crystal; symmetry; system; theory; result; lab value
tetragonal AlRu2Nb; P4/mmm; Ga_Al defect, 25% Ga doping; DFT-LDA; "a-axis length 3.067 Å; c lattice constant 5.992 Å; average distance from the impurity site to the 8 nearest atoms 2.619 Å; relative change in volume per atom 0.136 %"; -
monoclinic HfO2; P21/c; -; DFT (PBEsol); "a-axis length 5.078 Å; b-axis lattice constant 5.157 Å; c lattice constant 5.246 Å; lattice angle β of the conventional cell 99.65 °"; a = 5.117, b = 5.175, c = 5.291 Å (on the paper's own axes)
antifluorite Li2S; Fm-3m; -; DFT (PBE); "a-axis length 5.701 Å; volumetric mass density 1.647 g/cm^3; average nearest-neighbour interatomic distance 2.468 Å; avg. distance from S to its 8 NNs 2.468 Å"; a = 5.72 Å (anti-fluorite, 298 K), density 1.66 g/cm³ (given as specific gravity)
orthorhombic BiCuSCl2; Cmcm; Zr_Bi defect, 16.7% Zr doping; r2SCAN+D3(BJ); "a-axis length 4.012 Å; b-axis lattice constant 12.55 Å; c lattice constant 8.397 Å; average distance from the impurity site to the 4 nearest atoms 2.695 Å; relative change in volume per atom -0.810 %"; -
trigonal VTi2CN2; P3m1; -; DFT (PBEsol); "a-axis length 2.960 Å; c lattice constant 7.231 Å; volumetric mass density 5.649 g/cm^3; average nearest-neighbour interatomic distance 2.076 Å; closest atom–atom distance 2.053 Å"; -
hexagonal Al5Ni2; P63/mmc; Pt_Ni defect (9-fold site), site fraction 1/8; DFT (r2SCAN); "a-axis length 7.864 Å; c lattice constant 7.417 Å; average distance from the impurity site to the 9 nearest atoms 2.537 Å; relative change in volume per atom 2.567 %"; -
beta-brass (CuZn); Pm-3m; -; DFT (PBEsol); a-axis length 2.906 Å; a = 2.94 Å (β-brass, CsCl type, 298 K)
cubic W4ZrHf; F-43m; -; DFT (PBE); a-axis length 7.634 Å; -
Ga5PAs4; Cm; -; DFT (PBE); "a-axis length 6.980 Å; b-axis lattice constant 4.030 Å; c lattice constant 16.61 Å"; -
trigonal PbSi3C4; P3m1; -; DFT (PBEsol); "a-axis length 3.228 Å; c lattice constant 10.72 Å; volumetric mass density 5.832 g/cm^3; average nearest-neighbour interatomic distance 1.913 Å; closest atom–atom distance 1.829 Å"; -
rhombohedral AlTlPAs; R3m; Ti_Tl defect (next to 1 As and 3 P), site fraction 1/8; DFT (PBE); "a-axis length 4.150 Å; c lattice constant 41.07 Å; average distance from the impurity site to the 4 nearest atoms 2.454 Å; relative change in volume per atom -1.448 %"; -
monoclinic YScSi2O7; C2; -; DFT (r2SCAN); "a-axis length 6.716 Å; b-axis lattice constant 8.680 Å; c lattice constant 4.683 Å; volumetric mass density 3.751 g/cm^3; average nearest-neighbour interatomic distance 1.724 Å; avg. distance from Y to its 6 NNs 2.283 Å"; -
trigonal VTiZrN3; P3m1; Cl_N defect (next to 3 Ti and 3 V), 16.7% Cl doping; DFT (PBEsol); "a-axis length 3.062 Å; c lattice constant 8.069 Å; average distance from the impurity site to the 6 nearest atoms 2.677 Å; relative change in volume per atom 10.99 %"; -
NbSn3S6Se2; P-3m1; I substituting for Se, 1 in 6; PBE+D3(BJ); "a-axis length 3.638 Å; c lattice constant 23.70 Å; average distance from the impurity site to the 3 nearest atoms 3.041 Å; relative change in volume per atom 2.014 %"; -
petříčekite (CuSe2); -; In_Cu defect, site fraction 1/8; DFT (PBEsol); "a-axis length 5.024 Å; b-axis lattice constant 6.188 Å; c lattice constant 3.780 Å; average distance from the impurity site to the 6 nearest atoms 2.749 Å; relative change in volume per atom 3.796 %"; -
O3-type CrNaS2; -; -; DFT (r2SCAN); "a-axis length 3.578 Å; c lattice constant 19.34 Å"; a = 3.541, c = 19.35 Å (caswellsilverite)
tetragonal PbTiBa2O6; P4mm; -; DFT (PBEsol); "a-axis length 5.799 Å; c lattice constant 4.269 Å"; -
1:2 ordered perovskite Nb2MgBa3O9; -; -; DFT (r2SCAN); "a-axis length 5.782 Å; c lattice constant 7.096 Å"; a = 5.776, c = 7.089 Å (hexagonal perovskite, ceramic, 298 K)
trigonal AlGa2In3P6; P3m1; -; DFT (r2SCAN); "a-axis length 4.018 Å; c lattice constant 19.74 Å"; -
GaInSeTe; -; 2D sheet; DFT (PBE); "a-axis length 4.089 Å; distance between the outermost atomic planes 5.234 Å"; -
trigonal ZnCdSe2; P3m1; Br_Se defect (next to 3 Cd and 1 Zn), site fraction 1/18; DFT (r2SCAN); "a-axis length 4.183 Å; c lattice constant 6.899 Å; average distance from the impurity site to the 4 nearest atoms 2.810 Å; relative change in volume per atom 1.576 %"; -
rhombohedral Tl3SbTe3; R3m; Zn_Tl defect, 8.33% Zn doping; DFT (r2SCAN); "a-axis length 11.11 Å; c lattice constant 7.366 Å; average distance from the impurity site to the 12 nearest atoms 3.878 Å; relative change in volume per atom 0.326 %"; -
orthorhombic SnFeCu2S4; Fmm2; -; DFT (PBEsol); "a-axis length 7.605 Å; b-axis lattice constant 7.611 Å; c lattice constant 10.50 Å"; -
1T-HfSe2; P-3m1; N_Se defect, site fraction 1/18; PBE+D3(BJ); "a-axis length 3.687 Å; c lattice constant 6.100 Å; average distance from the impurity site to the 3 nearest atoms 2.041 Å; relative change in volume per atom -2.329 %"; -